With optB88-vdW, we obtain for Ni4AgSe8 (space group F-43m, No. 216) (remark: doubtful: it includes the strain energy of another functional's geometry) a formation energy of -0.09 eV per atom.

Calculations on In7NP6 (space group R3m, No. 160) with GAM (remark: doubtful: it includes the strain energy of another functional's geometry) yield a formation energy of 0.05 eV per atom.

With GGA-PBEsol, we obtain for Pb3Cd2Te5 (space group R-3m, No. 166) a formation energy of -0.32 eV per atom.

With PET-OMat-S (machine-learned potential), we obtain for MnCo3Ga4 (space group P4/mmm, No. 123) a formation energy of -0.23 eV per atom.

Calculations on Pd5TlSb (space group P4/mmm, No. 123) with revTPSS (remark: doubtful: it includes the strain energy of another functional's geometry) yield a formation energy of -0.34 eV per atom.

Calculations on BaMgAuSi2 (space group I-4m2, No. 119) with GGA-PBEsol yield a formation energy of -0.49 eV per atom.

With LAK, we obtain for Cr4Ga (space group I4/m, No. 87) (remark: doubtful: it includes the strain energy of another functional's geometry) a formation energy of 0.45 eV per atom.

Calculations on ZrSnTeS2Se (space group Cm, No. 8) with rVV10 yield a formation energy of -0.78 eV per atom.

Calculations on Mo2SnC (space group R3m) with optB88-vdW (remark: doubtful: it includes the strain energy of another functional's geometry) yield a formation energy of 0.02 eV per atom.

With GGA-PBEsol, we obtain for Pt6Te5S (space group R32) a formation energy of -0.15 eV per atom.

Calculations on HfPSe (space group Immm, No. 71) with vdW-DF2 (remark: doubtful: it includes the strain energy of another functional's geometry) yield a formation energy of -0.90 eV per atom.

With MS-B86bl, we obtain for Ca2AuZn2 (space group Immm, No. 71) (remark: doubtful: it includes the strain energy of another functional's geometry) a formation energy of -0.45 eV per atom.

Calculations on Mg5NiIn (space group P4/mmm, No. 123) with LDA (remark: doubtful: it includes the strain energy of another functional's geometry) yield a formation energy of -0.10 eV per atom.

Calculations on Ti3SbO2 (space group P-3m1) with MACE-MPA-0 (machine-learned potential) yield a formation energy of -1.73 eV per atom.

Calculations on CaBAsO5 (space group P3121, No. 152) with r²SCAN yield a formation energy of -2.39 eV per atom.

Calculations on ScTaCoSi2 (space group C2/m) with PET-OMat-S (machine-learned potential) yield a formation energy of -0.71 eV per atom.

With HSE06, we obtain for Cd5HgS3Te3 (space group Cm, No. 8) a formation energy of -0.56 eV per atom.

Calculations on LaScH2I4 (space group C2/m, No. 12) with PET-OMat-S+D3(BJ) (machine-learned potential) yield a formation energy of -1.40 eV per atom.

Calculations on LiCuSO4 (space group I-4, No. 82) with MACE-MPA-0 (machine-learned potential) yield a formation energy of -1.50 eV per atom.

With HSE06+D3(BJ), we obtain for C8H6N2O2Te4 (space group P-1, No. 2) (remark: doubtful: it includes the strain energy of another functional's geometry) a formation energy of 0.06 eV per atom.

With r²SCAN, we obtain for Sc2In2C (space group R-3m, No. 166) a formation energy of -0.58 eV per atom.

With r²SCAN, we obtain for Ti3Pt2NiSi3 (space group Imm2) a formation energy of -0.96 eV per atom.

With PET-MAD-S 1.6 (machine-learned potential), we obtain for Mg5SSeTe3 (space group R3m) a formation energy of -1.23 eV per atom.

With LDA, we obtain for SrP (space group P63/mmc, No. 194) (initial structure: wurtzite) (remark: doubtful: it includes the strain energy of another functional's geometry) a formation energy of -0.45 eV per atom.

With r²SCAN, we obtain for Pb2ZnTcO6 (space group I4/m, No. 87) (remark: doubtful: a missing or small moment may come from starting with too little spin, or none) a formation energy of -1.45 eV per atom.

Calculations on Mg2Zn2S3Se (space group R3m, No. 160) with HSE06 (remark: doubtful: it includes the strain energy of another functional's geometry) yield a formation energy of -1.19 eV per atom.

With OFR2, we obtain for UTi2O6 (space group C2/m, No. 12) (remark: doubtful: it includes the strain energy of another functional's geometry) a formation energy of -3.26 eV per atom. In experiments on it, the formation enthalpy is -2978 kJ/mol, or -3.429 eV per atom (for the composition U₀.₉₇Ti₂.₀₃O₆, at 298 K, by oxide melt solution calorimetry).

With r²SCAN, we obtain for ZrScTi2Ni8Ga4 (space group I4/mmm) a formation energy of -0.57 eV per atom.

With MACE-MPA-0 (machine-learned potential), we obtain for AgFeS2 (space group P63/mmc) a formation energy of -0.26 eV per atom.

Calculations on Al5NPAs3 (space group R3m, No. 160) with PET-MAD-S 1.6 (machine-learned potential) yield a formation energy of -0.58 eV per atom.

With LDA, we obtain for InSbS3 (space group P3m1) (remark: doubtful: it includes the strain energy of another functional's geometry) a formation energy of -0.50 eV per atom.

With GGA-PBEsol, we obtain for Y4P3Bi (space group Cmmm, No. 65) a formation energy of -1.45 eV per atom.